crystal, space group, case, theory, remark, result, expt.
GaIn2S3, #71, "biaxial ε_∥ = +1.5%, (001) plane", PBE, -, "density of states within about 0.2 eV of the Fermi level 0.310 states/eV per atom; energy relative to the unstrained cell 2.456 meV/atom; mean in-plane stress, positive in tension 1.280 GPa", -
W2N, #141, -, LDA, -, density 17.91 g/cm³; mean distance to the nearest neighbour 2.092 Å; lattice constant a 4.236 Å; lattice constant c 7.890 Å; mean distance from the W site to its 3 nearest neighbours 2.111 Å, W2N (Fm-3m): density 17.893 g/cm³ (X-ray density)
GeZrO3, #221, -, PBE, -, Poisson's ratio (Hill average) 0.313; longitudinal speed of sound in a polycrystal 7.095 km/s; transverse speed of sound in a polycrystal 3.702 km/s; elastic Debye temperature 509.1 K, -
Sn6CeLu, #123, -, PBE, -, spin polarisation near the Fermi level 38.06 %, -
Mo3WS8, #44, "biaxial ε_∥ = -1%, (010) plane", GFN1-xTB (tight binding), doubtful: it relaxed to a cell whose proportions differ from the given one's by over 8%, volume 17 Å³ per atom, -
CuCaOS, #47, -, PBEsol, doubtful, density of states within about 0.2 eV of the Fermi level 0.258 states/eV per atom, -
Sr4Cs, #166, -, PET-OMAD-S (machine-learned potential), -, elastic constant C44 3.74 GPa; Poisson's ratio (Hill average) 0.270; longitudinal speed of sound in a polycrystal 2.308 km/s; transverse speed of sound in a polycrystal 1.296 km/s; elastic Debye temperature 111.3 K, -
ZrZnH6, #166, -, PBEsol, -, volume 7 Å³ per atom, -
Sn4RuMg, #140, -, SevenNet-l3i5 (machine-learned potential), -, volume 22 Å³ per atom, volume 21.21 Å³/atom (diffraction)
HfTiSi2, P21/m, -, PBEsol, -, density of states within about 0.2 eV of the Fermi level 0.282 states/eV per atom, -
PtNi4Ge, #187, -, MACE-MPA-0 (machine-learned potential), without LO-TO splitting, top optical phonon 262 cm⁻¹, -
CoCu2Se3, #187, -, MACE-MPA-0 (machine-learned potential), without LO-TO splitting, top optical phonon 250 cm⁻¹, -
Ge5SnN8, #216, -, PBE, -, volume 11 Å³ per atom, -
wolframite TaInO4, #13, -, PBE, -, mean distance from the In site to its 8 nearest neighbours 2.471 Å, -
Heusler SnCuRh2, #225, "biaxial ε_∥ = +3.6%, (001) plane", r²SCAN, without LO-TO splitting, top optical phonon 198 cm⁻¹, -
VNbSe4, P-6m2, -, rev-vdW-DF2, -, volume 21 Å³ per atom, -
Re2ZrHfSi2, #189, -, SevenNet-0 (machine-learned potential), -, volume 16 Å³ per atom, -
W2Ta, #139, -, PBEsol, -, lattice constant a 3.185 Å; lattice constant c 9.610 Å; density 18.68 g/cm³; mean distance to the nearest neighbour 2.745 Å, -
WSSe, -, "ultrathin sheet, +0.8% equibiaxial in-plane strain", Stillinger-Weber (force field), without LO-TO splitting, top optical phonon 483 cm⁻¹, -
TiHfSr2O6, #123, under 10 GPa, RPBE, -, mean electron mass 0.63 electron masses, -
Ti3ZrGe4Si4, #5, -, PBEsol, -, volume 15 Å³ per atom, -
MnP-type SnPd, -, "biaxial ε_∥ = +1%, (010) plane", PW91, -, calculated band gap 0.0 eV, "unstrained SnPd (B31, Pnma): band gap 0 eV (a metal, no gap)"
Ru3O4, #227, -, PBEsol, -, density of states within about 0.4 eV of the Fermi level 1.047 states/eV per atom; spin polarisation near the Fermi level -12.93 %; largest spin moment on one atom 0.399 μB, -
GeSiO4, #5, uniaxial strain ε = -1% along [001], PBEsol, -, lattice constant a 8.950 Å; lattice constant b 5.059 Å; lattice constant c 8.340 Å; density 2.898 g/cm³; mean distance to the nearest neighbour 1.674 Å; shortest distance from Si to its first shell of neighbours 1.618 Å, -
normal spinel Ga2CuO4, -, -, PBEsol, doubtful: it includes the strain energy of another functional's geometry, energy of formation -1.5 eV per atom, formation enthalpy -1.8182 eV/atom (298 K)
MnCuCd2, P4/mmm, +2.4% biaxial strain in the (001) plane, MACE-MPA-0 (machine-learned potential), -, volume 17 Å³ per atom, -
Ge2Sc2S2Te3, #8, under 6 GPa, WC, doubtful: the gap is so narrow that the bands may be inverted, hole mass (harmonic mean over directions) 0.379 m_e, -
CuPdNiGa, F-43m, -, SevenNet-l3i5 (machine-learned potential), -, elastic constant C11 165.9 GPa; elastic constant C12 169.1 GPa; elastic constant C44 65.92 GPa, -
CuCdCeO4, #107, uniaxial strain ε = +1.5% along [110], PBEsol, -, volume 12 Å³ per atom, -
W3VGe2Si6, #8, "biaxial ε_∥ = -2%, (100) plane", PBEsol, -, lattice constant a 7.965 Å; lattice constant b 4.453 Å; lattice constant c 8.903 Å; density 9.636 g/cm³; mean distance to the nearest neighbour 2.558 Å; shortest distance from Ge to its first shell of neighbours 2.560 Å, -
Ti2LaNaSe6, #123, -, PBEsol, -, volume 24 Å³ per atom, -
Ga2PAs, #156, under 3 GPa, HSE06@PBE, -, calculated band gap 1.7 eV, "Ga2PAs (alloy, F-43m) at ambient pressure: band gap 2.0 eV (300 K)"